DFT results

## cerium neptunium nitride CeNpN$_3$ [Pnma]
HSE06 hybrid DFT results
theoretical minimum vertical gap between the valence and conduction bands: 0.63 eV

## gadolinium yttrium oxide Gd$_3$Y$_{13}$O$_{24}$ [P1]
HSE06 hybrid DFT results
theoretical minimum vertical gap between the valence and conduction bands: 5.54 eV

## HfVSi$_2$O$_7$ [C2]
HSE06 hybrid DFT results
theoretical minimum vertical gap between the valence and conduction bands: 3.55 eV
theoretical band gap including spin-orbit coupling: 3.50 eV

## manganese tin oxide Mn$_5$SnO$_8$ [P1]
HSE06 hybrid DFT results
theoretical minimum vertical gap between the valence and conduction bands: 1.12 eV
theoretical band gap including spin-orbit coupling: 1.12 eV

## Cs$_2$NiP$_2$S$_6$ [P2$_1$/c]
HSE06 hybrid DFT results
theoretical minimum vertical gap between the valence and conduction bands: 3.07 eV

## AgMg2NpO6 [R3]
HSE06 hybrid DFT results
theoretical minimum vertical gap between the valence and conduction bands: 2.07 eV
theoretical band gap including spin-orbit coupling: 1.70 eV
theoretical lowest direct bandgap including spin-orbit interaction: 1.77 eV

## indium aluminum telluride InAlTe$_3$ [P2$_1$/c]
r²SCAN+rVV10 results
theoretical minimum vertical gap between the valence and conduction bands: 0.98 eV
theoretical band gap including spin-orbit coupling: 0.79 eV

## magnesium manganese oxide Mg$_2$Mn$_3$O$_7$ [P$\bar{1}$]
HSE06 hybrid DFT results
theoretical minimum vertical gap between the valence and conduction bands: 2.35 eV

## cesium copper mercury fluoride CsCuHgF$_6$ [Imma]
r2SCAN meta-GGA results
theoretical minimum vertical gap between the valence and conduction bands: 1.03 eV
theoretical band gap including spin-orbit coupling: 0.94 eV

## EuZnOSe [P6$_3$mc]
HSE06 hybrid DFT results
theoretical minimum vertical gap between the valence and conduction bands: 1.28 eV

## lithium tantalate [C2/m]
HSE06 hybrid DFT results
theoretical minimum vertical gap between the valence and conduction bands: 5.24 eV
theoretical band gap including spin-orbit coupling: 5.16 eV
theoretical lowest direct bandgap including spin-orbit interaction: 5.22 eV
experimental value: LiTaO3 (R3c): smallest direct gap 4.9 eV (298 K), band gap 4.71 eV (UV absorption edge)

## MgZnTeSe [R3m]
GW (G₀W₀@r²SCAN) results
theoretical minimum vertical gap between the valence and conduction bands: 3.09 eV
renormalisation factor Z at the valence-band maximum: 0.79
QP renormalization factor Z$_{CBM}$: 0.81
theoretical band gap including spin-orbit coupling: 2.83 eV
theoretical lowest direct bandgap including spin-orbit interaction: 2.83 eV

## BaPa2N4 [Fd-3m]
HSE06 hybrid DFT results
theoretical minimum vertical gap between the valence and conduction bands: 3.42 eV
theoretical band gap including spin-orbit coupling: 3.11 eV
theoretical lowest direct bandgap including spin-orbit interaction: 3.11 eV

## RbLiSnSe3 [#11]
HSE06 hybrid DFT results
theoretical minimum vertical gap between the valence and conduction bands: 1.54 eV
theoretical band gap including spin-orbit coupling: 1.49 eV
theoretical lowest direct bandgap including spin-orbit interaction: 1.49 eV

## lanthanum gallium vanadium oxide LaGaV$_2$O$_8$ [P$\bar{3}$m1]
HSE06 hybrid DFT results
theoretical minimum vertical gap between the valence and conduction bands: 5.10 eV
theoretical band gap including spin-orbit coupling: 4.88 eV

## francium potassium fluoride FrK$_2$F$_3$ [P$\bar{3}$m1]
r2SCAN meta-GGA results
theoretical minimum vertical gap between the valence and conduction bands: 6.07 eV
theoretical band gap including spin-orbit coupling: 5.92 eV
theoretical lowest direct bandgap including spin-orbit interaction: 6.02 eV

## LiNdBe2H8 [P-3]
HSE06 hybrid DFT results
remark: 4f levels left out
theoretical minimum vertical gap between the valence and conduction bands: 4.06 eV

## MgV6O5F19 [P1]
HSE06 hybrid DFT results
theoretical minimum vertical gap between the valence and conduction bands: 2.23 eV

## rubidium radium cadmium oxide Rb$_2$RaCd$_2$O$_4$ [C2/m]
HSE06 hybrid DFT results
theoretical minimum vertical gap between the valence and conduction bands: 2.60 eV
theoretical band gap including spin-orbit coupling: 2.41 eV
theoretical lowest direct bandgap including spin-orbit interaction: 2.56 eV

## potassium platinum oxide K$_2$PtO$_2$ [Immm]
HSE06 hybrid DFT results
theoretical minimum vertical gap between the valence and conduction bands: 3.70 eV
theoretical band gap including spin-orbit coupling: 3.58 eV
theoretical lowest direct bandgap including spin-orbit interaction: 3.72 eV

## C$_{15}$H$_{16}$INO$_3$ [P2$_1$]
HSE06 hybrid DFT results
theoretical minimum vertical gap between the valence and conduction bands: 5.00 eV
theoretical band gap including spin-orbit coupling: 4.76 eV
theoretical lowest direct bandgap including spin-orbit interaction: 4.79 eV

## gadolinium sulfide Gd$_{10}$S$_{19}$ [P4$_2$/n]
HSE06 hybrid DFT results
theoretical minimum vertical gap between the valence and conduction bands: 1.24 eV

## CoInCl6 [C2]
HSE06 hybrid DFT results
theoretical minimum vertical gap between the valence and conduction bands: 3.63 eV
theoretical band gap including spin-orbit coupling: 3.44 eV

## TlNbV2O8 [Pnma]
HSE06 hybrid DFT results
theoretical minimum vertical gap between the valence and conduction bands: 3.70 eV
theoretical band gap including spin-orbit coupling: 3.65 eV
theoretical lowest direct bandgap including spin-orbit interaction: 3.69 eV